Compound; Space group; Case; Theory; Remark; Volume [Å³/atom]; experiment
wurtzite HgTe; P63mc; -; optPBE-vdW; -; 37.5; HgTe (F-43m): volume 34.01 Å³/atom (diffraction)
zinc metavanadate; C2, no. 5; [100] axis strained uniaxially by -1%; DFT (PBEsol); -; 13.0; unstrained ZnV2O6 (C2): volume 11.07 Å³/atom (diffraction)
W2Cr5; I4/mmm, no. 139; -; DFT (PBEsol); -; 12.5; -
Bi2Se3; P-421c; -; DFT (r2SCAN); -; 33.7; Bi2Se3 (R-3m): volume 28.38 Å³/atom (diffraction)
CuLa2P2O; C2/m, no. 12; (001) plane strained biaxially by -1.5%; DFT (r2SCAN); -; 19.7; -
ordered Sr0.5Ca0.5Ni4Sn2; I422, no. 97; -; r2SCAN-L; -; 16.8; -
ordered NaGaGe0.5Sn0.5; P-6m2, no. 187; -; PBEsol+SOC; -; 20.7; -
Al4BP5; I-4m2, no. 119; -; DFT (PBEsol); -; 18.5; -
V3Mo2; R-3m; +3% uniaxial strain along [11-20]; PET-OMat-S (machine-learned potential); -; 14.4; -
CuNiLaNaAs2; P-6m2, no. 187; (0001) plane strained biaxially by +0.8%; PET-OMat-S (machine-learned potential); -; 20.8; -
TiCu2Se2Te; Imm2, no. 44; (001) plane strained biaxially by +1.5%; DFT (r2SCAN); -; 23.6; -
CuCN2; R-3m; -3% uniaxial strain along [0001]; DFT (PBEsol); -; 9.8; unstrained CuCN2 (Cmcm): volume 10.86 Å³/atom (diffraction)
Pd2Ti; I4/mmm, no. 139; under 20 GPa pressure; DFT (r2SCAN); -; 14.0; -
VPd3; P63/mmc; -; HISS; -; 15.4; VPd3 (I4/mmm): volume 14.34 Å³/atom (diffraction)
L12 NbCo3; Pm-3m; -1.6% uniaxial strain along [001]; N12; -; 11.5; -
BiAlRbH; P3m1, no. 156; -; DFT-LDA; -; 26.1; -
MnB2GeO6; R-3, no. 148; ↑↓↑↓ spin stacking of (10-11) planes; DFT (r2SCAN); -; 9.2; -
GaMnNO; Pca2_1, no. 29; -; DFT (r2SCAN); not the ground state; 12.4; -
InCuBr4; C2/m, no. 12; (100) plane strained biaxially by +2.4%; r2SCAN+D3(BJ); -; 27.6; -
B2 MnPd; Pm-3m; +2.4% biaxial strain in the (001) plane; WC; not the ground state; 14.7; unstrained MnPd (Pm-3m): volume 15.63 Å³/atom (diffraction)
C15 Ir2Ca; Fd-3m, no. 227; -; r2SCAN+rVV10; -; 17.7; -
ScSb3Se4TeS; Pm, no. 6; under 1.5 GPa pressure; rev-vdW-DF2; -; 26.1; -
Be2Cd3Se4Te; R3m, no. 160; [0001] axis strained uniaxially by +1%; DFT (r2SCAN); -; 25.3; -
ZnCa2NSb; P2_1/m, no. 11; (100) plane strained biaxially by -0.5%; DFT (PBEsol); -; 21.2; -
MnLi2Cl4; I-42m, no. 121; (001) plane strained biaxially by +0.8%; MACE-MPA-0 (machine-learned potential); -; 25.9; -
B2 AlIr; Pm-3m, no. 221; [110] axis strained uniaxially by +3%; DFT-LDA; -; 13.3; -
GaAuPdPt; P4mm, no. 99; -; DFT-LDA; -; 14.7; -
TiW2TaSi4; Pmm2; -; DFT (PBEsol); -; 14.7; -
IrY4Te3; I4/mmm, no. 139; -; DFT (r2SCAN); -; 28.0; -
AlMo5Ti4; P4/mmm, no. 123; -; PET-OMat-S (machine-learned potential); -; 15.8; -
In4BAs3Sb2; Cm, no. 8; -; DFT (PBEsol); -; 27.0; -
HgCl2; Cmc21; -; r2SCAN+D3(BJ); doubtful; 27.9; HgCl2 (Pnma): volume 27.37 Å³/atom (diffraction)